LDA run on NaFeO2 (R-3m), +0.8% uniaxial strain along [0001] finished: average volume per atom = 9.0 A^3/atom [observed: unstrained NaFeO2 (Pna21): volume = 13.60 Å³/atom (diffraction)]
r2SCAN run on TaV4WC6 (P-6), -0.8% biaxial strain in the (0001) plane finished: lattice constant a = 4.970 Å, unit-cell parameter c = 5.469 Å, density = 9.093 g/cm3, mean NN distance = 2.131 Å, smallest first-neighbour distance of tungsten = 2.133 Å, maximum distance from W to its first-shell neighbors = 2.133 Å